## orthorhombic TiWO5 in Pmc21
DFT-PBEsol results
calculated energy band gap: 2.2 eV

## orthorhombic Ti2N2O in Cmc21
AM05+U results
calculated minimum direct band gap: 2.355 eV

## trigonal HfZrSnS6 in P3m1
rev-vdW-DF2 results
hole eff. mass (directional harmonic avg.): 0.666 mₑ

## orthorhombic ordered In0.75Ga0.25P0.25As0.75 in Pmm2
DFT-r2SCAN results
a-axis lattice constant: 4.191 Å
cell length b: 4.204 Å
lattice constant c: 11.93 Å
crystallographic density Dx: 5.292 g/cm^3
nearest-neighbor distance averaged over all atoms: 2.554 Å

## InAuNiSn in P3m1
DFT-PBEsol results
electronic DOS in a window of about ±0.2 eV centered on the Fermi energy: 0.503 states/eV per atom
average band velocity magnitude at EF: 7.618 10⁵ m/s
ħω_p (directional average): 6.958 eV
Drude plasma frequency for light polarized in the basal plane: 7.720 eV
Drude plasma energy ħω_p along the c axis: 5.104 eV
directionally averaged resistivity–mean free path product: 9.112 10⁻¹⁶ Ω m²

## 24R-SiC, under biaxial strain of -1% in the (0001) plane
PET-OMat-S (machine-learned potential) results
volume: 10 A^3/atom
experiment: unstrained SiC (24-layer polytype, R3m): volume = 10.37 Å³/atom (diffraction)

## cubic CaSO4 in F-43m, under uniaxial strain of +1% in the [001] direction
MACE-MPA-0+D3(BJ) (machine-learned potential) results
strain energy Es: 0.058 meV atom⁻¹
tension-positive uniaxial stress: 0.075 GPa

## monoclinic Y2O3 in C2/m
vdW-DF-cx results
energy relative to the Ia-3 phase: 7.27 meV atom⁻¹

## Ta2CS2, two-dimensional (2D) nanosheet
DFT-r2SCAN results
workfunction: 5.5 eV

## tetragonal Zr3GeO8 in I-42m, (001) in-plane biaxial strain of +2.4%, no out-of-plane cell relaxation
DFT-PBEsol results
nearest-neighbor distance averaged over all atoms: 1.972 Å
d_min(O–first shell): 1.804 Å
longest O–neighbour distance in the first coordination sphere: 2.188 Å

## A15 Ti3Ir
DFT (LDA) results
electronic DOS in a window of about ±0.2 eV centered on the Fermi energy: 1.325 states/eV per atom

## orthorhombic ordered Ba0.5Sr0.5ZrO3 in Amm2, under biaxial strain of +1.5% in the (001) plane
DFT-PBE results
me*: 0.51 mₑ